Simulation summary

HSEsol predicts that C15 ZrFe2 (space group Fd-3m) has a total magnetic moment per atom of 1.3 μB/atom. When it is measured, the saturation moment per atom is 1.04 μB (cubic Laves, polycrystal, 4.2 K, saturation magnetization). DFT-LDA gives chalcopyrite manganese germanium phosphide a total magnetic moment per atom of 0.0 μB/atom. optB88-vdW gives Ni2HfGa (space group Fm-3m) a total magnetic moment per atom of 0.0 μB/atom. HSE06 hybrid DFT gives L12 YPd₃ (space group Pm3̄m) a total magnetic moment per atom of 0.1 μB/atom. revPBE+D3 predicts that EuSe2 (space group I4/mcm) (remark: in its own antiferromagnetic order) has a total magnetic moment per atom of 0.0 μB/atom. As measured, it has a saturation moment per atom of 2.333 μB (tetragonal, single crystal, in a saturating field, 2 K, isothermal magnetisation). DFT-LDA gives yttrium chromate(V) (space group I4₁/amd) a total magnetic moment per atom of 0.2 μB/atom. HSEsol predicts that spinel mercury thiochromite has a total magnetic moment per atom of 0.9 μB/atom. In experiments on it, the saturation moment per atom is 0.8571 μB (2 K, SQUID magnetometry). rev-vdW-DF2 gives manganese dibromide (space group P3̄m1) (remark: in its own antiferromagnetic order) a total magnetic moment per atom of 0.0 μB/atom.